DFT results

Q: What does GGA-PBEsol give for K2PtBr4 [P4/mmm] ((001) biaxial strain, ε = +2.4%) (remark: without LO-TO splitting)?
A: The maximum zone-center phonon frequency (no LO-TO splitting) is 232 cm⁻¹.
Measurements on unstrained K2PtBr4 (P4/mmm) find a highest zone-centre phonon of 232 cm⁻¹ (powder, far-infrared transmission).

Q: What does GGA-PBE give for SiO2 [P6422]?
A: The CBM effective mass is 0.52 m0.
In the lab, SiO2 (amorphous) shows an electron mass of 0.5 m_e (film, tunnelling effective mass, thermally grown thin oxide, Fowler-Nordheim tunnelling).

Task: estimate the PET-OMAD-S (machine-learned potential) result for Ba2LaSbS6 [Fm-3m].
Answer: average volume per atom 27 Å³/atom

Q: What does rev-vdW-DF2 give for GeBi2Sb2I2 [R-3m]?
A: The volumetric mass density is 6.987 g cm⁻³, the mean NN distance is 3.105 Å, the unit-cell parameter a is 4.374 Å, the c is 42.51 Å and the average distance from the Sb site to its 6 nearest neighbors is 3.042 Å.

Q: What does PET-OMAD-S (machine-learned potential) give for TlYTe2 [I4/mcm]?
A: The formation energy is -0.8 eV/atom.

Task: estimate the GGA-PBE result for PbCaZrSnO6 [F-43m].
Answer: formation energy -2.3 eV/atom

Task: estimate the SevenNet-l3i5 (machine-learned potential) result for InGaN2 [P3m1] ((0001) biaxial strain, ε = +2%).
Answer: average volume per atom 14 Å³/atom

Task: estimate the r²SCAN result for C36 NbCo2 (+0.8% strain applied along the [1-100] axis).
Answer: unit-cell parameter a 4.744 Å, c 15.37 Å, volumetric mass density 9.399 g cm⁻³, mean NN distance 2.483 Å, minimum first-shell distance around Co 2.331 Å and d_max from Co to its first coordination shell 2.392 Å
Experiment gives unstrained NbCo2 (C36, P63/mmc) a = 4.74, c = 15.46 Å.

Q: What does DFT-LDA give for Pb3S2Se [P-3m1] ((0001) biaxial strain, ε = -3%)?
A: The theoretical band-gap energy is 0.0 eV.

Q: What does PET-OMat-S (machine-learned potential) give for ScBi2FeO6 [R3] (remark: without LO-TO splitting)?
A: The maximum zone-center phonon frequency (no LO-TO splitting) is 632 cm⁻¹.

Q: What does DFT-LDA give for MgTiO3 [I4/mcm] (remark: doubtful)?
A: The CBM effective mass is 0.77 m0.

Task: estimate the MACE-MPA-0 (machine-learned potential) result for rhombohedral BaTiO3 ((0001) biaxial strain, ε = +3%).
Answer: strain-induced change in total energy 19.25 meV atom⁻¹ and direction-averaged in-plane stress σ_ip (positive for tension) 7.024 GPa

Q: What does r²SCAN give for Ge2VSbS5 [P3m1] (remark: doubtful: it includes the strain energy of another functional's geometry)?
A: The formation energy is -0.4 eV/atom.

Task: estimate the revTPSS result for In3SbP2 [Cc] (remark: doubtful: it includes the strain energy of another functional's geometry).
Answer: formation energy -0.1 eV/atom

Task: estimate the GLLB-SC result for AlB2P3 [P3m1] (+1% uniaxial strain along [0001], other dimensions held).
Answer: CBM effective mass 0.39 m0

Q: What does r²SCAN give for alpha-Si3N4 ((0001) biaxial strain, ε = -3.6%)?
A: The direction-averaged optical dielectric constant is 4.016.
Experimentally, unstrained Si3N4 (P63/m) has an electronic permittivity of 4.

Q: What does LDA (VWN) give for CoAuZn2 [P4/mmm]?
A: The mean density of states in a window of roughly ±0.2 eV centred on E_F is 0.484 states/eV per atom, the avg. Fermi velocity v_F is 4.057 10⁵ m/s and the maximum spin magnetic moment on a single atom is 0.000 Bohr magnetons.

Q: What does GGA-PBEsol give for spinel MgGa2O4 [Fd-3m] (-1% biaxial strain in the (001) plane)?
A: The CBM effective mass is 0.29 m0.

Q: What does PET-OMat-S (machine-learned potential) give for HfTiSi4 [Amm2]?
A: The formation energy is -0.5 eV/atom.

Q: What does PW91 give for HfZrTi2O8 [C222] ((001)-plane biaxial strain: +4.5%, cell clamped out of plane) (remark: doubtful)?
A: The m_h* (harmonic average over directions) is 3.685 m0.

Task: estimate the GGA-PBE result for K2IrMoO6 [P4/mmm].
Answer: C13 71.50 GPa, C33 381.3 GPa, C44 86.24 GPa, maximum spin magnetic moment on a single atom 0.296 Bohr magnetons, polycrystalline Poisson's ratio ν (Hill average) 0.259 and polycrystalline longitudinal sound velocity 6.978 km s⁻¹

Task: estimate the GGA-PBEsol result for Ru9Pt [P-6m2] ((10-10) biaxial strain, ε = -0.5%).
Answer: mean density of states in a window of roughly ±0.2 eV centred on E_F 0.844 states/eV per atom, strain-induced change in total energy 1.462 meV atom⁻¹ and direction-averaged in-plane stress σ_ip (positive for tension) -3.477 GPa

Task: estimate the rev-vdW-DF2 result for FeB-type HfSi [Pnma] (+2% strain applied along the [100] axis).
Answer: average volume per atom 17 Å³/atom
In experiments on unstrained HfSi (Pnma), the volume is 16.97 Å³/atom (diffraction).

Q: What does HSE06@PBE give for MgO [Fm-3m]?
A: The theoretical direct band gap is 6.890 eV.
Experimentally, it has a band gap of 7.8 eV.